[SevenNet-0 (machine-learned potential)] Y₂OS₂ (P2₁/c, no. 14): atomic volume = 20 Å3/atom [expt.: volume 19.20 Å³/atom (293 K, diffraction)]
[LDA (VWN)] MgHfNi₄ (F4̄3m, no. 216): calculated E_gap = 0.0 eV